| Compound | Space group | expt. | Functional | Atomic volume [A^3/atom] |
|---|---|---|---|---|
| B2 AuMg | Pm-3m | volume = 17.48 Å³/atom (diffraction) | EAM (force field) | 19.1 |